First-principles data

At the GFN1-xTB (tight binding) level, InAl3P2As2 in Amm2 shows a volume of 22.6 Å³ per atom.
According to GGA-PBEsol, Mg4NiCu2 in R-3m has a volume of 16.4 Å³ per atom.
At the rev-vdW-DF2 level, SnZnSe2 in Pmn2_1 shows a volume of 26.2 Å³ per atom.
As measured, Ba2PdO3 (Immm) has a volume of 17.39 Å³/atom (diffraction). According to r²SCAN, Ba2PdO3 in Immm has a volume of 17.5 Å³ per atom.
Experimentally, Ag2BiO3 (Pc) has a volume of 14.99 Å³/atom (diffraction). At the SevenNet-0 (machine-learned potential) level, Ag2BiO3 in Pc shows a volume of 15.9 Å³ per atom.
According to GGA-PBEsol, CuInSnTeSe3 in P1 has a volume of 27.3 Å³ per atom.
According to PET-MAD-S 1.6 (machine-learned potential), La3Au2Si4 in C2/m has a volume of 22.8 Å³ per atom.
At the vdW-DF3-opt2 level, Nb2FeNiSn2 in I-42d shows a volume of 17.4 Å³ per atom.
In the lab, SiO2 (P41212) shows a volume of 14.27 Å³/atom (296 K, diffraction). At the GGA-PBEsol level, low cristobalite (silica) shows a volume of 14.8 Å³ per atom.
At the PET-MAD-S 1.6 (machine-learned potential) level, W6Si3CN2 in P2 shows a volume of 12.9 Å³ per atom.
At the GGA-PBEsol level, CaLa2RhS5O in P1 shows a volume of 20.2 Å³ per atom.
According to GGA-PBEsol, Y2LuSc3Pd6 in Immm has a volume of 18.9 Å³ per atom.
At the HSE level, HfZrN2O in I4mm shows a volume of 17.4 Å³ per atom.
According to SevenNet-0 (machine-learned potential), Ru2AgCu3 in Amm2 has a volume of 13.9 Å³ per atom.
According to GGA-PBEsol, Ta2NbMo13 in P4/mmm has a volume of 15.7 Å³ per atom.
At the GGA-PBEsol level, CaY2Au3 in P4/mmm shows a volume of 22.6 Å³ per atom.